Computed values

crystal  symmetry  system  functional  remark  volume per atom [Å³/atom]  experiment
CsKH6SnO6  R3  +1% biaxial strain in the (0001) plane  MACE-MPA-0 (machine-learned potential)  -  13  -
trinickel silicide  Pm-3m  -  GGA-PBEsol  -  10  -
GaIn3SSe3  P3m1  (0001) plane strained biaxially by -1.6%  PBE+D3(BJ)  -  26  -
BaCaO6Ti2  P4/mmm  under uniaxial strain of -1.6% in the [110] direction  rigid-ion Morse (force field)  -  12  -
C5Ge3  Cm  under 1.5 GPa  GFN1-xTB (tight binding)  -  13  -
ordered Sn0.25Si0.75  R3m  under uniaxial strain of +1.5% in the [11-20] direction  AM05  -  24  -
Ba3S6W  Fm-3m  -  PET-MAD-S 1.6 (machine-learned potential)  -  29  -
ordered PdGe0.5Si0.5  P21/m  under uniaxial strain of +2.25% in the [010] direction  GGA-PBE  -  16  -
Ni3Ru  R-3m  -  GGA-PBE  -  12  -
HfNb3O8  Imm2  -  GGA-PBEsol  doubtful: the cell isn't fully relaxed  12  -
ordered ZnS0.8Se0.2  R3m  under uniaxial strain of +2% in the [0001] direction  Stillinger-Weber (force field)  -  21  -
CsCl-type AuMg  -  -  GGA-PBE  -  18  volume 17.48 Å³/atom (diffraction)
silicon dioxide  P6322  under 4 GPa  BLYP  -  15  SiO2 (P3221) at ambient pressure: volume 12.55 Å³/atom (diffraction)
cuprite dicopper oxide  -  -  GGA-PBEsol  -  13  volume 12.96 Å³/atom (diffraction)
ordered PbS0.5Se0.5  R-3m  -  r²SCAN  -  28  -
ferruccite (NaBF4)  Cmcm  -  GGA-PBEsol  -  12  volume 12.11 Å³/atom (diffraction)
AlCoGaPd  P4mm  -  GGA-PBE  -  13  -
ordered Si0.5Sn0.5  Cm  -  PET-OMat-S (machine-learned potential)  -  27  -
ZnGaAlO4  Imma  -  PET-OMAD-S (machine-learned potential)  -  10  -
Fe3NiPt  P4mm  -  MACE-MPA-0 (machine-learned potential)  -  13  -
As3BGa2  P3m1  (0001) plane strained biaxially by +1%  GGA-PBE  -  21  -
Hg2Sb2Te5  P3m1  P3m1 atomic arrangement with 43% mixed pairs  PET-MAD-S 1.6 (machine-learned potential)  -  32  -
hexagonal iron germanide  P6/mmm  magnetic ordering: ferromagnetic  GGA-PBEsol  -  14  FeGe (P213): volume 12.89 Å³/atom (diffraction)
Ba4O12Sn2TiZr  I4/mmm  (100) plane strained biaxially by +1%  GGA-PBEsol  -  14  -
GeMg2O6Ti  R3  (0001) plane strained biaxially by +0.5%  rigid-ion Morse (force field)  -  10  -
lithium metaaluminate  Cmmm  -  GGA-PBE  -  11  LiAlO2 (P41212): volume 10.43 Å³/atom (345 K, diffraction)
ordered In0.5Ga0.5N  P3m1  -  GFN1-xTB (tight binding)  -  15  -
Cu2InO4Sc  P-3m1  (0001) plane strained biaxially by +1.5%  r²SCAN  -  14  -
TaW6  Fmmm  -  GFN1-xTB (tight binding)  -  17  -
dhcp La  P63/mmc  started as P63/mmc  GGA-PBEsol  -  34  volume 37.42 Å³/atom (diffraction)
FeZn4O5  P1  -  PBE+U  -  13  -
hafnium orthosilicate  P-3m1  -  r²SCAN  -  22  HfSiO4 (I41/amd): volume 10.73 Å³/atom (diffraction)